Computed values

## BaGeAs2 in P3m1, #156
PBE results
remark: doubtful: it includes the strain energy of another functional's geometry
formation energy: -0.13 eV/atom

## AlGaO3 in R3c, #161
rSCAN results
calculated bandgap: 4.30 eV
experiment: AlGaO3 (alloy, R-3c): band gap = 6.45 eV (film, XPS energy-loss onset)

## As2STe2 in R3m, #160
PBE+D3(BJ) results
calculated bandgap: 0.25 eV

## titanium orthosilicate (TiSiO4) in P2, #3, -3.6% uniaxial deformation along [010]
PBEsol results
remark: doubtful
electron effective mass m*: 1.81 m_e

## low quartz (silicon(IV) oxide), +2% uniaxial deformation along [0001]
PBEsol results
ε(0): 4.6
experiment: unstrained SiO2 (quartz, P3121): static permittivity = 4.5 (at 1.8 GHz)

## Ti3AlN4 in C2/m
MACE-MPA-0 (machine-learned potential) results
bulk modulus: 244 GPa

## MoSSe in P-6m2, +2% biaxial strain in the (0001) plane, other dimensions held
PBE+D3(BJ) results
strain energy: 10.81 meV per atom
mean in-plane stress σ∥ (positive = tensile): 4.716 GPa

## MoWSe4 in P-6m2, #187, biaxially strained by +3.6% in the (0001) plane
PBE+D3(BJ) results
out-of-plane strain normal to (0001): -1.348 %

## HfSi3C4 in P3m1, #156
revPBE results
remark: doubtful
electron effective mass m*: 0.81 m_e

## PtCuNi in F-43m
PET-OMat-S (machine-learned potential) results
mean atomic volume: 14.8 Å3/atom

## YTiO3 in Pm-3m
PET-OMat-S (machine-learned potential) results
lowest Γ-point phonon frequency excluding acoustic modes (imaginary reported as negative): -136.2 1/cm

## MoW2TiSi8 in Cmmm, #65
PBEsol results
mean atomic volume: 13.5 Å3/atom

## Sn2NiCu5 in Pmm2, #25, -1.6% uniaxial deformation along [010]
r2SCAN results
density of states within about 0.2 eV of the Fermi energy: 0.330 states/eV per atom

## WMo2S9 in P-3m1, #164
HSE06 results
calculated bandgap: 0.00 eV

## Pb2NaCsF6 in R3, #146
PBEsol results
mean atomic volume: 19.4 Å3/atom

## NiPtGe2 in P2_1/c, #14, -2.4% uniaxial deformation along [001]
PBEsol results
density of states within about 0.4 eV of the Fermi energy: 0.313 states/eV per atom
strain energy: 4.348 meV per atom
longitudinal stress in uniaxial tension (+) or compression (−): -3.896 GPa